r2SCAN run on PbCdSe2 in P4/mmm finished: volume = 24.3 Å³/atom
r²SCAN+rVV10 run on Nb2Fe3Mo in R-3m finished: volume = 13.5 Å³/atom
LAK run on BaSrAgBi in F-43m, +2% biaxial strain in the (111) plane finished: volume = 38.2 Å³/atom
rVV10 run on C30H18 in C2/c, at 8 GPa finished: volume = 7.9 Å³/atom [measured: C30H18 (C2/c) at ambient pressure: volume 10.65 Å³/atom (296 K, diffraction)]
HSE12s run on Ir2Tl5 in C2/c finished: volume = 23.2 Å³/atom
PBEsol run on CoNiAgCu in Pmm2 finished: volume = 12.3 Å³/atom
PBEsol run on PbHgSe2 in Pnma finished: volume = 26.9 Å³/atom
r2SCAN run on La2NiPdZn in Imm2 finished: volume = 21.7 Å³/atom
PBEsol run on Sr3LaRuZnO8 in Amm2, +0.8% biaxial strain in the (100) plane finished: volume = 13.7 Å³/atom
MACE-MPA-0 (machine-learned potential) run on VMoB3 in Cmcm finished: volume = 8.9 Å³/atom
HSE06 run on Pd4AuCuSn2 in Pmmm, -3% biaxial strain in the (001) plane finished: volume = 15.9 Å³/atom
LDA run on NaCl-type indium(II) telluride finished: volume = 28.1 Å³/atom [measured: volume 29.22 Å³/atom (diffraction)]